Calculated properties

Within HSE06, NaPN2 (space group Fd-3m) is found to have a calculated band-gap energy of 1.60 eV. Within ωB97X, ordered Hg0.5Zn0.5S0.5Se0.5 (space group P3m1, trigonal) (+2% biaxial strain in the (0001) plane) is found to have a calculated band-gap energy of 5.01 eV. Within HSE06, CoRhAs2 (space group Pmn21) is found to have a calculated band-gap energy of 0.00 eV. ordered Mg0.25Zn0.75S (space group P-43m, cubic) (-4.5% biaxial strain in the (001) plane, other dimensions held) was studied in evGW0@PBEsol, where its calculated band-gap energy equals 4.11 eV. In experiments on Mg0.25Zn0.75S (alloy, P63mc), the band gap is 3.95 eV (film, 300 K, optical transmission).